{"formula": "cubic ordered Mg0.75Cd0.25Se", "sg": "P-43m, No. 215", "xc": "r2SCAN+rVV10", "theoretical density [g/cm^3]": 3.91, "energy relative to competing phases [meV/atom]": 19, "cohesive energy E_c [eV per atom]": 3.47}
{"formula": "Gd8Al7SbO24", "sg": "P-1", "xc": "r2SCAN", "computed bandgap energy [eV]": 2.09}
{"formula": "monoclinic Ba2GeP2", "sg": "P2_1/c, No. 14", "xc": "r2SCAN+rVV10", "computed bandgap energy [eV]": 0.67}
{"formula": "CaAs2O6", "sg": "P-31m", "xc": "HSE06", "ΔH_f [eV per atom]": -1.83}
{"formula": "AgMgGaTe3", "sg": "Cm", "case": "(010) surface", "xc": "r2SCAN+rVV10", "χ (semilocal DFT) [eV]": 4.41, "semilocal ionization energy [eV]": 5.00}
{"formula": "tetragonal ZnAg2SiTe4", "sg": "I-4, No. 82", "xc": "HSE06", "computed direct gap E_g^dir [eV]": 1.52, "computed band gap with SOC [eV]": 1.30}
{"formula": "orthorhombic WTa3(011) slab", "sg": "Immm, No. 71", "xc": "r2SCAN", "surface energy per unit area [J m⁻²]": 3.03}
{"formula": "orthorhombic Cd2Ag3F7", "sg": "Cmc2_1, No. 36", "xc": "r2SCAN+rVV10", "ΔH_f [eV per atom]": -1.80}
{"formula": "hexagonal Al4SiC4", "sg": "P6_3mc, No. 186", "case": "face: (1 1 0)", "xc": "a search for surface states (r2SCAN)", "computed portion of the bandgap spanned by surface states [eV]": 0.19, "computed extension of filled surface states into the gap from the valence band edge [eV]": 0.00, "computed intrusion of empty surface bands into the bulk gap [eV]": 0.19}
{"formula": "TmBiTe3", "sg": "R3m", "xc": "r2SCAN+U+rVV10", "G [GPa]": 20, "Young modulus [GPa]": 49}
{"formula": "tetragonal ZrOS", "sg": "P4/nmm, No. 129", "xc": "r2SCAN", "hydrogenic donor ionization energy E_D [meV]": 14.5, "donor Bohr radius [Å]": 22.6, "effective static dielectric constant seen by a point charge": 21.8}
{"formula": "rhombohedral Bi8Se3", "sg": "R-3m, No. 166", "xc": "r2SCAN+D4", "V/N [Å3/atom]": 32.7}
{"formula": "monoclinic CdMg2Se3", "sg": "Cc, No. 9", "case": "Al_i center", "xc": "a hydrogen-like model (on r2SCAN+rVV10's band mass)", "remark": "a hydrogen-like estimate", "donor level below the CBM [eV]": 0.05}
{"formula": "orthorhombic GaFeMgO4", "sg": "Imma, No. 74", "xc": "r2SCAN", "ΔH_f [eV per atom]": -2.18}
{"formula": "hexagonal Ti2Hf3Sb3(0001) slab", "sg": "P6_3/mcm, No. 193", "xc": "r2SCAN", "surface energy per unit area [J m⁻²]": 1.13}
{"formula": "orthorhombic W3Zr2Si4", "sg": "Pnma, No. 62", "xc": "r2SCAN", "theoretical density [g/cm^3]": 10.03, "energy relative to competing phases [meV/atom]": -14, "cohesive energy E_c [eV per atom]": 6.57, "density of states at the Fermi level [per eV per atom]": 0.47}
{"formula": "tetragonal SnZn2SiAs4", "sg": "I-4, No. 82", "case": "Ta_Sn center", "xc": "the study of a defect in HSE06 (with r2SCAN's lattice and size correction)", "donor level below the CBM (HSE06) [eV]": 0.97, "E_A − E_VBM of the defect (HSE06) [eV]": 1.31, "min(E_T − E_V, E_C − E_T) for the deepest defect level in HSE06 [eV]": 0.45}
{"formula": "LiBa12Au7", "sg": "R-3", "case": "no spin", "xc": "r2SCAN", "theoretical density [g/cm^3]": 5.88, "cohesive energy E_c [eV per atom]": 3.05, "density of states at the Fermi level [per eV per atom]": 0.914}
{"formula": "tetragonal ZnLa2BaO5", "sg": "I4/mcm, No. 140", "xc": "G0W0 with the Bethe-Salpeter equation (from r2SCAN)", "remark": "estimated for the indirect exciton, with the direct one at 5.12 eV", "computed E_g^opt (G0W0+BSE) [eV]": 4.87, "lab value": "optical gap = 4.7 eV (roughly, from a Tauc plot for an indirect gap, at an unstated temperature, by diffuse reflectance, on a powder)"}
{"formula": "orthorhombic AlLa3C3", "sg": "Pnma, No. 62", "xc": "r2SCAN", "theoretical density [g/cm^3]": 6.13, "energy relative to competing phases [meV/atom]": 187, "cohesive energy E_c [eV per atom]": 5.65, "density of states at the Fermi level [per eV per atom]": 0.07}
{"formula": "orthorhombic Zr2HfN", "sg": "Cmc2_1, No. 36", "case": "element: Zr", "xc": "r2SCAN, with a core hole", "site-averaged zirconium 3d5/2 XPS binding energy calculated with a core hole [eV]": 178.69, "span of 3d5/2 XPS binding energies over all zirconium sites [eV]": 0.01}
{"formula": "WSeS", "sg": "P-3m1", "xc": "HSE06", "computed direct gap E_g^dir [eV]": 2.15, "computed band gap with SOC [eV]": 1.29, "lab value": "WSeS (P3m1): optical gap = 1.84 eV (film, 1 layer, photoluminescence band centre); WSeS (alloy, P63/mmc): optical gap = 1.77 eV (1 layer, micro-photoluminescence peak)"}
{"formula": "cryolite-type Na3CuF6", "sg": "P21/c", "xc": "r2SCAN+U+rVV10", "V/N [Å3/atom]": 11.7}
{"formula": "hexagonal InRh2Th", "sg": "P6_3/mmc, No. 194", "xc": "r2SCAN", "ΔH_f [eV per atom]": -0.80}